DFT results

Formula  Space group  measured  Functional  Volume [Å³/atom]
wurtzite BP  -  BP (F-43m): volume = 11.77 Å³/atom (diffraction)  MACE-MPA-0 (machine-learned potential)  11.8
RuWCN  P63mc  -  AM05  10.2